{"compound": "Li2HfMoO6", "space_group": "R-3", "method": "SevenNet-l3i5 (machine-learned potential)", "bulk elastic modulus [GPa]": 136}
{"compound": "Sb3Ga2P4As", "space_group": "R3m", "method": "PBE+D3(BJ)", "calculated bandgap [eV]": 0.00}
{"compound": "NiAs-type TiSb", "space_group": "P63/mmc", "method": "PBE", "atomic volume [Å³ per atom]": 22.1, "observed": "volume 22.91 Å³/atom (diffraction)"}
{"compound": "Hf2ZrTiSe8", "space_group": "P-3m1", "system": "+1.2% biaxial strain in the (0001) plane", "method": "r²SCAN+D3(BJ)", "E_strain [meV atom⁻¹]": 2.952, "half-trace of the in-plane stress tensor (compression negative) [GPa]": 1.671}